Compound & Symmetry & Case & Functional & Remark & Highest-frequency Γ mode without LO–TO splitting [cm^-1] & observed \\
\hline
AgCd2InS4 & I-42m & - & DFT-PBEsol & without LO-TO splitting & 306 & - \\
In2SrS2Se2 & Cccm & - & DFT-PBEsol & without LO-TO splitting & 334 & - \\
Mo2TaHf & P4/mmm & - & PET-OMAD-S (machine-learned potential) & without LO-TO splitting & 207 & - \\
BiP3 & R3 & - & DFT-PBEsol & without LO-TO splitting & 394 & - \\
Ga6N2P3As & P3m1 & +2% biaxial strain in the (0001) plane & DFT-PBEsol & without LO-TO splitting & 596 & - \\
MgSc2Ti & P4/mmm & - & DFT-PBEsol & without LO-TO splitting & 259 & - \\
Cu4PdCa & F-43m & - & DFT-r2SCAN & without LO-TO splitting & 287 & - \\
TiF & R-3m & at 3 GPa & HSE06+D3(BJ) & without LO-TO splitting & 583 & - \\
TaTlBa2O6 & Fm-3m & - & DFT-PBEsol & without LO-TO splitting & 802 & - \\
Zr2HfTi & Cmmm & - & DFT-PBEsol & without LO-TO splitting & 184 & - \\
BeHgMgS3 & Imm2 & -4.5% biaxial strain in the (001) plane & DFT-r2SCAN & without LO-TO splitting & 573 & - \\
Ca2Cu2SiGe & P-6m2 & - & HSE12+SOC & doubtful: it relaxed to a cell whose proportions differ from the given one's by over 8%; without LO-TO splitting & 295 & - \\
IrMoZrHf & F-43m & - & DFT-r2SCAN & without LO-TO splitting & 198 & - \\
Hg4Se3Te & R3m & - & DFT-r2SCAN & without LO-TO splitting & 171 & - \\
Mn2PtPd & P4/mmm & - & DFT-r2SCAN & not the ground state; without LO-TO splitting & 238 & - \\
L12 FePd3 & Pm-3m & - & DFT-HSE06 & without LO-TO splitting & 220 & - \\
Ta2Ti2N3 & I4/mmm & - & PET-OMat-S (machine-learned potential) & without LO-TO splitting & 664 & - \\
In2AgNaS2Te2 & C2 & - & DFT-r2SCAN & without LO-TO splitting & 301 & - \\
Nb2H & C2/m & - & DFT-PBEsol & without LO-TO splitting & 1806 & - \\
Pt2RbKCs2C4 & Cm & - & DFT-r2SCAN & without LO-TO splitting & 1841 & - \\
Al3P2As & Imm2 & +0.8% biaxial strain in the (001) plane & DFT-PBEsol & without LO-TO splitting & 428 & - \\
Hg4Se2STe & Pm & on the lattice of Cd4Se2STe & DFT-r2SCAN & without LO-TO splitting & 248 & - \\
D022 Pd3V & I4/mmm & +3% shear strain between [100] and [001] & DFT-r2SCAN & without LO-TO splitting & 216 & - \\
SnTa4C2P & P-6m2 & - & MACE-MPA-0 (machine-learned potential) & without LO-TO splitting & 509 & - \\
AuTa & P4/nmm & -2.4% uniaxial strain along [100] & DFT-r2SCAN & without LO-TO splitting & 184 & - \\
Pb2SiS4 & P21/m & - & vdW-DF2 & without LO-TO splitting & 482 & - \\
RhBaSiO6 & P312 & - & SevenNet-l3i5 (machine-learned potential) & without LO-TO splitting & 629 & - \\
NbAsS & Immm & +1.5% uniaxial strain along [001] & SevenNet-0 (machine-learned potential) & without LO-TO splitting & 298 & - \\
VNbSi & P4/nmm & - & DFT-PBEsol & without LO-TO splitting & 416 & - \\
Ta2Se & P4/nmm & +1.6% uniaxial strain along [100] & HSE06+D3(BJ) & without LO-TO splitting & 233 & - \\
MoTa5 & P-3m1 & - & DFT-r2SCAN & without LO-TO splitting & 202 & - \\
KNbO3 & P4mm & - & DFT-r2SCAN & without LO-TO splitting & 619 & KNbO3 (orthorhombic perovskite, Amm2): highest zone-centre phonon 602 cm⁻¹ (ceramic, 300 K, Raman scattering) \\